Simulation summary

PBEsol gives C54-TiSi2 (remark: doubtful: it includes the strain energy of another functional's geometry) a formation energy from the elements of -0.68 eV per atom. Experiment gives it a formation enthalpy of -171 kJ/mol (solute-solvent drop calorimetry). r2SCAN predicts that ZnCd5S2Se4 [R3, rhombohedral] has a formation energy from the elements of -0.78 eV per atom. PBEsol predicts that a sheet of W3SSe5 (remark: doubtful: it includes the strain energy of another functional's geometry) has a formation energy from the elements of -0.63 eV per atom. MACE-MPA-0 (machine-learned potential) gives ordered W0.25Mo0.75C [Imm2, orthorhombic] a formation energy from the elements of -0.09 eV per atom. PBEsol gives RuVO4 [Cmmm] a formation energy from the elements of -1.80 eV per atom. WC gives ordered AlP0.4As0.6 [I-4m2, tetragonal] (remark: doubtful: it includes the strain energy of another functional's geometry) a formation energy from the elements of -0.52 eV per atom. PBE predicts that In4N3As [Cm, monoclinic] (remark: doubtful: it includes the strain energy of another functional's geometry) has a formation energy from the elements of 0.21 eV per atom. WC gives LaSnPb2 [P4/mmm, tetragonal] (remark: doubtful: it includes the strain energy of another functional's geometry) a formation energy from the elements of -0.53 eV per atom. PBEsol gives pyrite IrO2 a formation energy from the elements of -0.82 eV per atom. When IrO2 (P42/mnm) is measured, the formation enthalpy is -243 kJ/mol, or -0.838 eV/atom (298 K, Barin thermochemical tables). PBEsol predicts that SiC [Pmma, orthorhombic] has a formation energy from the elements of 0.18 eV per atom. In the lab, SiC (β, cubic, F-43m) shows a formation enthalpy of -65.3 kJ/mol (298 K). MACE-MPA-0 (machine-learned potential) gives a sheet of AlB3N4 a formation energy from the elements of -0.99 eV per atom. RPBE gives HfTiGe2Si2 [C2] (remark: doubtful: it includes the strain energy of another functional's geometry) a formation energy from the elements of -0.38 eV per atom. PBE+D3 predicts that NaLaO2 [R-3m, rhombohedral] (remark: doubtful: it includes the strain energy of another functional's geometry) has a formation energy from the elements of -2.77 eV per atom. PET-MAD-S 1.6 (machine-learned potential) predicts that Sc2TaNbN4 [P-6m2, hexagonal] has a formation energy from the elements of -1.91 eV per atom. r2SCAN gives BaCu [P63/mmc, hexagonal] a formation energy from the elements of -0.04 eV per atom. SevenNet-l3i5 (machine-learned potential) gives BaFe2PAs [I4mm, tetragonal] a formation energy from the elements of -0.73 eV per atom. PBE+D3(BJ) predicts that CuPN2 [I-42d] (remark: doubtful: it includes the strain energy of another functional's geometry) has a formation energy from the elements of -0.24 eV per atom. r2SCAN+rVV10 gives BN [P-6m2] a formation energy from the elements of -1.45 eV per atom. Measurements on BN (phase not stated) find a formation enthalpy of -250.5 kJ/mol, or -1.298 eV/atom (298 K). PBEsol predicts that HfMoN2 [P-6m2, hexagonal] has a formation energy from the elements of -1.12 eV per atom. PBEsol predicts that Li4TaBiNb2O12 [C2, monoclinic] has a formation energy from the elements of -2.29 eV per atom. PBEsol gives ordered Hf0.5Zr0.5O2 [Pc, monoclinic] a formation energy from the elements of -3.59 eV per atom. PET-OMat-S (machine-learned potential) gives ordered Ta0.5Nb0.5P [Imm2, orthorhombic] a formation energy from the elements of -0.95 eV per atom. r2SCAN gives zinc-blende AlAs [F-43m] a formation energy from the elements of -0.63 eV per atom. In experiments on AlAs (F-43m), the formation enthalpy is -27.8 kcal/mol (298 K). PET-OMAD-S (machine-learned potential) predicts that a sheet of hexagonal GaS (1 monolayer) (remark: doubtful: it includes the strain energy of another functional's geometry) has a formation energy from the elements of -0.66 eV per atom. r2SCAN+D3(BJ) predicts that Si5GeN8 [I-4] (remark: doubtful: it includes the strain energy of another functional's geometry) has a formation energy from the elements of -1.06 eV per atom. PBE gives Mn3Au3Sn2 [Amm2] a formation energy from the elements of 0.12 eV per atom. PBE+D3(BJ) predicts that a sheet of Bi2Te3 [R-3m] (1 layer) has a formation energy from the elements of -0.14 eV per atom. PBEsol gives VTaO4 [Pmma, orthorhombic] a formation energy from the elements of -2.51 eV per atom. PBEsol predicts that Sn3SiGe4 [P3m1] has a formation energy from the elements of 0.11 eV per atom. rev-vdW-DF2 gives GeBi2Sb2Te7 [P3m1] a formation energy from the elements of -0.16 eV per atom. MACE-MPA-0 (machine-learned potential) gives GaAlO3 [R3c] a formation energy from the elements of -2.58 eV per atom. r2SCAN predicts that RuCoSi2 [P21, monoclinic] (remark: doubtful: it includes the strain energy of another functional's geometry) has a formation energy from the elements of -0.56 eV per atom.